Calculated properties

layered perovskite Ca<sub>3</sub>Ti<sub>2</sub>O<sub>7</sub> by HSE06 -> theoretical min. direct gap 4.10 eV [measured: band gap = 3.94 eV (single crystal, 300 K, optical absorption)]
full-Heusler Pd<sub>2</sub>HfIn by r2SCAN -> mean atomic volume 17.5 Å^3/atom